- BaMnAl3 in Pm-3m: PBEsol atomic volume 21.0 Å³/atom
- Ti2RhS4 in C2/m: PET-MAD-S 1.6 (machine-learned potential) atomic volume 16.5 Å³/atom
- scheelite-type BaMoO4: HSE06 atomic volume 16.8 Å³/atom [experimental value: volume = 16.67 Å³/atom (298 K, diffraction)]
- W2CoNi in C2/m: PBEsol atomic volume 13.2 Å³/atom
- Ti3Ni4Ge2SnSi in Imm2: SevenNet-l3i5 (machine-learned potential) atomic volume 14.5 Å³/atom
- Ca3YZr2N6 in C2/m: PBEsol atomic volume 13.5 Å³/atom
- Ni2CuAl4 in I4/mmm: r2SCAN atomic volume 13.3 Å³/atom
- Ba2InO4 in I4/mmm: PBEsol atomic volume 16.7 Å³/atom
- Na4AgCl5 in R-3m: PET-MAD-S 1.6 (machine-learned potential) atomic volume 21.9 Å³/atom
- Ru8Si in C2/m: PBEsol (remark: doubtful: it relaxed to a cell whose proportions differ from the given one's by over 8%) atomic volume 13.3 Å³/atom
- CaThI6 in C2/m: MACE-MPA-0+D3(BJ) (machine-learned potential) atomic volume 43.8 Å³/atom
- WAu5ZnPd in Fmm2: PBEsol atomic volume 16.1 Å³/atom
- BaMg5Ga2 in Immm: r2SCAN+SOC atomic volume 25.0 Å³/atom
- V8Co in I4/mmm: PBEsol atomic volume 12.5 Å³/atom
- LaSn in P21/m: r2SCAN atomic volume 32.3 Å³/atom
- PuI3 in Cmcm: r2SCAN+D3(BJ) atomic volume 37.5 Å³/atom
- Ti5Ge in Cmmm: LDA+SOC atomic volume 15.4 Å³/atom
- Cs3K3Te2SSe3 in R3: r2SCAN atomic volume 42.8 Å³/atom
- ZrTiAs2Se2 in Imm2: PBEsol atomic volume 18.7 Å³/atom
- NiCu2Ru6 in Immm: PBEsol atomic volume 12.6 Å³/atom
- Ge7C in P-43m: r2SCAN atomic volume 19.8 Å³/atom
- La2Pd2Zn in C2/m: PBEsol atomic volume 22.0 Å³/atom
- Ag3ZnIn8 in Pm-3m: PBEsol atomic volume 23.2 Å³/atom
- Y7Ni2Te2 in Imm2: HISS atomic volume 26.7 Å³/atom
- Ga4B2N4AsP in Cm: r2SCAN atomic volume 11.9 Å³/atom
- IrPdNi4Ge4Si2 in I4mm: OFR2 atomic volume 13.7 Å³/atom
- Ti4Fe in I4/m: EAM (force field) atomic volume 16.2 Å³/atom
- Na2CdSiS4 in I-42m: PBEsol atomic volume 20.3 Å³/atom
- TaMoNiAl in F-43m: r2SCAN atomic volume 14.7 Å³/atom
- corundum-type V2O3: r2SCAN atomic volume 10.1 Å³/atom [experimental value: volume = 9.91 Å³/atom (diffraction)]
- NiAgCu2Al6 in Cm: PBEsol atomic volume 14.9 Å³/atom
- Rb2ScSbTe4 in P2/m: mBEEF atomic volume 36.5 Å³/atom